{"formula": "PaIrGa2", "sg": "Cmcm", "xc": "DFT (PBEsol)", "density [g/cm³]": 13.19, "states at Fermi level [per eV per atom]": 0.39}
{"formula": "YMgCI", "sg": "P-3m1", "xc": "HSE06+D3", "energy of formation [eV/atom]": -0.73}
{"formula": "Ag3PbSI3", "sg": "R3m", "xc": "hybrid DFT (HSE06)", "theoretical least direct gap [eV]": 1.90}
{"formula": "RbBe2(BO3)F2", "sg": "R-3c", "xc": "DFT (r2SCAN)", "density [g/cm³]": 2.96, "energy above competing phases [meV/atom]": -31, "cohesive energy [eV/atom]": 5.80}
{"formula": "CdCrO4", "sg": "Cmcm", "xc": "r2SCAN+rVV10", "volume [Å³/atom]": 14.0, "experiment": "volume 14.29 Å³/atom (diffraction)"}
{"formula": "Li4SiS4", "sg": "Pnma", "xc": "hybrid DFT (HSE06)", "theoretical band gap [eV]": 4.39}
{"formula": "BaPbGa4O8", "sg": "Imm2", "xc": "a calculation of effective masses (r2SCAN on HSE06's structure, without spin-orbit coupling)", "hole mass in the lightest direction [mₑ]": 5.31, "hole mass in the heaviest direction [mₑ]": 10.09, "holes' distance to the next band at their edge [eV]": 0.89, "electrons' least distance to the next band, among the states near their edge [eV]": 0.86, "holes' least distance to the next band, among the states near their edge [eV]": 0.74}
{"formula": "Na3Pb2Cl7", "sg": "Cm", "xc": "r2SCAN+rVV10", "volume [Å³/atom]": 24.6}
{"formula": "Ba2CuS2Br2", "sg": "I4/mmm", "xc": "PBEsol with the coupling to phonons", "Sommerfeld coefficient γ [mJ/(mol K²)]": 3.60}
{"formula": "Li2Ni2IrSi", "sg": "P-3m1", "xc": "DFT (PBE)", "net moment [μB/atom]": 0.00}
{"formula": "Lu5YCu4", "sg": "Cm", "xc": "DFT (r2SCAN)", "density [g/cm³]": 9.16, "energy above competing phases [meV/atom]": 31, "cohesive energy [eV/atom]": 4.33, "states at Fermi level [per eV per atom]": 0.72}
{"formula": "HoAu4", "sg": "I4/m", "xc": "DFT (r2SCAN)", "volume [Å³/atom]": 18.9, "experiment": "volume 18.48 Å³/atom (diffraction)"}
{"formula": "RbAu3", "sg": "P-62m", "xc": "DFT (r2SCAN)", "energy of formation [eV/atom]": -0.24}
{"formula": "FrUTaO6", "sg": "P41", "xc": "DFT (r2SCAN)", "theoretical band gap [eV]": 2.10}
{"formula": "LuCuTe2", "sg": "P2/m", "xc": "hybrid DFT (HSE06)", "theoretical band gap [eV]": 0.76}
{"formula": "antifluorite Li2Se", "xc": "vdW-DF3-opt2", "density [g/cm³]": 2.91, "experiment": "density 2.91 g/cm³"}
{"formula": "CsBS2", "sg": "I4/mcm", "xc": "r2SCAN+rVV10", "remark": "without LO-TO splitting", "top optical phonon [cm-1]": 1329}
{"formula": "TiOF2", "sg": "Pm", "xc": "DFT (r2SCAN)", "volume [Å³/atom]": 13.9}
{"formula": "La2YAg2", "sg": "P4/mbm", "xc": "a learned potential, which relaxed it where DFT didn't", "volume, as a learned potential alone relaxes it [Å³ per atom]": 28.40, "formation energy, as a learned potential alone relaxes it [eV per atom]": -0.168, "energy above rivals, as a learned potential alone relaxes it [meV per atom]": 43}
{"formula": "CaBr2", "sg": "Pbcn", "case": "temperature: 300", "xc": "Boltzmann equation in r2SCAN+rVV10", "mean lattice thermal conductivity at 300 K by the Boltzmann equation in r2SCAN [W/(m K)]": 1.17}
{"formula": "ScHO", "sg": "I41md", "xc": "r2SCAN, of the electrons alone, at long wavelengths", "refractive index": 1.975, "birefringence": 0.004}
{"formula": "YThS2", "sg": "R-3m", "xc": "DFT (PBEsol)", "energy of formation [eV/atom]": -2.04}
{"formula": "hexagonal ZrRuP", "xc": "r2SCAN+rVV10", "net moment [μB/atom]": 0.00}
{"formula": "CaAl4", "sg": "I4/mmm", "xc": "DFT (r2SCAN)", "share of sunlight that a flat surface absorbs [%]": 38, "plasmonic quality −ε1/ε2 at 633 nm": 0.00, "reflectance at 633 nm [%]": 60, "transmittance of daylight through a film 10 nm thick [%]": 12, "contrast of the reflectance between polarisations at 633 nm [points]": 5, "ratio of the second-greatest to the greatest of the three principal plasma energies": 1}
{"formula": "NaLaZrO4", "sg": "Pnma", "xc": "r2SCAN, of the electrons alone, at long wavelengths", "refractive index": 2.007, "birefringence": 0.090}
{"formula": "CsPb2Ta3O10", "sg": "Amm2", "xc": "DFT (r2SCAN)", "density [g/cm³]": 8.53, "energy above competing phases [meV/atom]": 12, "cohesive energy [eV/atom]": 6.28}
{"formula": "LiCa2CuSb4", "sg": "P-4m2", "xc": "r2SCAN+rVV10", "lowest optical vibration at Γ [cm⁻¹]": -97, "highest vibration at Γ, without the longitudinal shift [cm⁻¹]": 398}
{"formula": "HgInGaS4", "sg": "I-4", "xc": "r2SCAN+rVV10", "theoretical least direct gap [eV]": 1.61}
{"formula": "LiGeBr3", "sg": "R-3", "xc": "r2SCAN, of the electrons alone, at long wavelengths", "birefringence": 0.092, "refractive index": 2.152}
{"formula": "DyPtGe", "sg": "Pnma", "xc": "PBEsol, harmonic", "mean force constant of Ge by PBEsol [N/m]": 141}
{"formula": "CsCuSe", "sg": "Cmcm", "xc": "DFT (PBEsol)", "energy of formation [eV/atom]": -0.69}
{"formula": "NaCu3S8", "sg": "R-3", "xc": "DFT (r2SCAN)", "volume [Å³/atom]": 17.3}